Computed values

compound	symmetry	functional	result	lab value
Ir$_2$RhMn	I$\bar{4}$m2	DFT-r2SCAN	plasma frequency 4.59 eV; rms Fermi velocity 3.50 ×10⁵ m/s; resistivity times mean free path 9.71 ×10⁻¹⁶ Ω m²; lowest plasma frequency 2.54 eV; highest plasma frequency 5.32 eV; resistivity times mean free path along best axis 7.59 ×10⁻¹⁶ Ω m²	-
Sn$_6$RhBa$_2$	P$\bar{3}$m1	DFT-r2SCAN	nearest neighbours (Rh–Sn) 2.71 Å; nearest neighbours (Ba–Sn) 3.58 Å	-
C$_4$H$_9$NO$_3$	P2$_1$2$_1$2$_1$	r²SCAN+rVV10	formation energy -0.54 eV/atom	formation enthalpy -776.3 kJ/mol
BiTi$_3$Hf	C2/m	DFT-r2SCAN	formation energy -0.15 eV/atom	-
RhSnF6	P-1	DFT-HSE06	computed least direct gap 3.07 eV	-
TlWBr6	C2/c	r²SCAN+U+rVV10	mean Bader basin volume (Tl) 28.7 Å³; mean Bader basin volume (W) 13.3 Å³; mean Bader basin volume (Br) 35.1 Å³	-
Y2Ni4RhGe3	P-4m2	DFT-r2SCAN	unscreened plasma energy of free electrons 4.11 eV; least unscreened plasma energy over polarisations 2.57 eV; lowest plasmon 15.97 eV; plasmonic quality −ε1/ε2 at 633 nm 0.27; sunlight absorbed by an opaque piece 40 %; daylight through a 10 nm film 30 %	-
Ga$_4$Au$_2$PdCa	R$\bar{3}$m	DFT-r2SCAN	reflectance (450 nm) 73 %; reflectance (550 nm) 76 %; reflectance (633 nm) 72 %; reflectance (650 nm) 71 %	-